LiZnInF6 (space group P321) was studied in r2SCAN, where its mean atomic volume equals 11.7 Å³ per atom.

A (102) slab of FeCo2 (space group I4/mmm) was studied in r2SCAN, where its vacuum work function equals 4.49 eV.

As2SeS2 (space group P21/c) was studied in r2SCAN, where its optical dielectric constant calculated with r2SCAN equals 8.29.

BaIrIn2 (space group Cmcm) was studied in Ziman's formula (on r²SCAN's electron-phonon coupling, with PBEsol's spin-orbit correction), where its temperature coefficient of the phonon-limited resistivity at room temperature (r2SCAN, with any spin-orbit correction) equals 0.343 % per K.

Mn2CuAl3 (space group Cmmm) was studied in r2SCAN, where its B0 equals 109 GPa.

Within r²SCAN+rVV10, HoMgFe2Co2 (space group Imm2) (remark: 4f moments left out) is found to have a net magnetic moment μ of 1.22 Bohr magnetons per atom.

Within r2SCAN, orthorhombic LaFeO3 (space group Pnma) (remark: without scattering by spins) is found to have a r2SCAN phonon thermal conductivity in the a direction at room temperature from Boltzmann transport theory of 3.88 W m-1 K-1, a b-axis lattice thermal conductivity at room temperature from the Boltzmann transport equation with r2SCAN of 4.29 W m-1 K-1, a lattice thermal conductivity along [001] at room temperature obtained by solving the BTE with r2SCAN force constants of 4.88 W m-1 K-1, a direction-averaged phonon thermal conductivity of the isotopically pure crystal at room temperature from the Boltzmann transport equation with r2SCAN of 4.36 W m-1 K-1 and a κL along the highest-κ direction at room temperature (r2SCAN, BTE) of 4.88 W m-1 K-1.

Ba4Mn3O10 (space group Cmce) was studied in r²SCAN+U, where its largest site-resolved magnetic moment equals 2.55 μB, its magnetic polarization J equals 0.00 T and its energetic preference for ferromagnetism over the lowest-lying alternative ordering equals -20 meV per magnetic atom. When Ba4Mn3O10 (Cmce) is measured, the ordered moment is 2.23 μB (orthorhombic, zigzag chains of face-sharing trimers, powder, for Mn, neutron diffraction).

A (001) slab of FePd4 (space group I4/m) was studied in r2SCAN, where its vacuum work function equals 4.72 eV.

In6MoO12 (space group R-3) was studied in Boltzmann equation in r²SCAN, where its Wigner coherence term as a fraction of the total lattice thermal conductivity at room temperature (r2SCAN, Boltzmann transport) equals 33.97 %, its lattice thermal conductivity anisotropy ratio κ_max/κ_min at room temperature (BTE, r2SCAN) equals 1.22, its 300 K lattice thermal conductivity (LTC) in the lowest-κ direction from r2SCAN Boltzmann transport calculations equals 2.06 W m-1 K-1, its mean phonon Γ/ω at room temperature (r2SCAN BTE) equals 5.90 % and its mean phonon thermal conductivity at room temperature calculated with the r2SCAN functional equals 2.22 W m-1 K-1.

Within r2SCAN, RbNa3Ag8 (space group R3m) is found to have a net magnetic moment μ of 0.00 Bohr magnetons per atom.

Within Boltzmann equation in r²SCAN, In8SbAs7 (space group F-43m) is found to have a mean phonon Γ/ω at room temperature (r2SCAN BTE) of 1.10 %.

Within r2SCAN, Ir2Cu (space group P-3m1) is found to have a mean atomic volume of 13.5 Å³ per atom.

Within HSE06, NbV2O7 (space group Pa-3) is found to have a calculated electronic band gap of 0.20 eV.

Within the Bethe-Salpeter equation (on r²SCAN's bands), BaS3 (space group P-421m) is found to have a BSE-calculated electron–hole binding energy of the lowest-lying spin-singlet exciton of 0.315 eV, a ΔEST of 385.8 meV and a splitting between the lowest singlet and the first non-dark singlet of 0.000 meV.

Within PBEsol, Y2Ni4AlSi3 (space group P-4m2) is found to have a D_calc of 5.90 g/cm³, an energy relative to the most stable decomposition products of -12 meV atom⁻¹ and a DOS at the Fermi level of 0.57 per eV per atom.

Within BSE on r²SCAN, RbSr(CO3)F (space group P-6m2) is found to have a carbon K-edge XANES linear dichroic signal of 26.50 Mb and a BSE core-exciton binding energy of the first C K-edge peak of 5.5 eV.

Li5Ca3Zn2 (space group P4/mbm) was studied in r²SCAN with the coupling to phonons, where its linear specific heat coefficient γel (r2SCAN, incl. any SOC correction) equals 19.98 mJ/(mol K²).

Within r²SCAN+rVV10, a (023) slab of PbAl2S4 (space group Cccm) is found to have an E_surf of 0.44 J/m2.

Within r2SCAN, LiYPdGe2 (space group I-4m2) is found to have a calculated electronic band gap of 0.00 eV.

Bi4InSe7 (space group P-3m1) was studied in r²SCAN+rVV10, where its elastic shear modulus equals 14 GPa and its elastic modulus equals 37 GPa.

Within r2SCAN, AgCd2AlTe4 (space group I-4) is found to have a mean atomic volume of 32.9 Å³ per atom.

Within HSE06, MgCd4Se5 (space group P3m1) is found to have a mean atomic volume of 28.5 Å³ per atom.

Within r²SCAN+rVV10, RbMg4As2P (space group P4/mmm) is found to have a net magnetic moment μ of 0.00 Bohr magnetons per atom.

Within r2SCAN, kesterite-type Cu2ZnGeS4 (temperature: 300) is found to have a κL along the highest-κ direction at room temperature (r2SCAN, BTE) of 8.25 W m-1 K-1, a direction-averaged phonon thermal conductivity of the isotopically pure crystal at room temperature from the Boltzmann transport equation with r2SCAN of 8.32 W m-1 K-1, a four-phonon contribution to the total scattering rate of heat-carrying phonons at room temperature (BTE, r2SCAN) of 12.1 %, a thermal-conductivity-weighted median phonon mean free path at room temperature from r2SCAN BTE calculations of 155.1 nm, a r2SCAN phonon thermal conductivity in the a direction at room temperature from Boltzmann transport theory of 8.24 W m-1 K-1 and a b-axis lattice thermal conductivity at room temperature from the Boltzmann transport equation with r2SCAN of 8.24 W m-1 K-1.

monoclinic In2Ge2O7 was studied in HSE06, where its calculated minimum vertical gap between the valence and conduction bands equals 3.89 eV, its D_calc equals 5.67 g/cm³ and its energy relative to the most stable decomposition products equals -27 meV atom⁻¹. In experiments on In2Ge2O7 (C2/m), the band gap is 4.43 eV.

Within r2SCAN, Pt8Si2B (space group C2/m) is found to have a B0 of 227 GPa.

Within Boltzmann equation in r²SCAN, NaLa6OsI12 (space group R-3) is found to have a wave-like tunneling fraction of the lattice thermal conductivity at room temperature calculated with r2SCAN of 16.37 % and a mode-averaged phonon linewidth normalized by frequency at room temperature with the r2SCAN meta-GGA of 3.7 %.

SiTeS (space group Pbcm) was studied in r2SCAN, where its mean atomic volume equals 31.8 Å³ per atom.

Within r²SCAN+rVV10, ZrMnSi (space group Pnma) (remark: only rough, in a semimetal) is found to have an ωp,mid/ωp,max (principal values) of 0.80.

Within r2SCAN, a (101) slab of Ta2Ge (space group I4/mcm) is found to have an E_surf of 2.20 J/m2.

A (001) slab of SrNi2Ge2 (space group I4/mmm) (NM calculation) was studied in r2SCAN, where its E_surf equals 1.01 J/m2.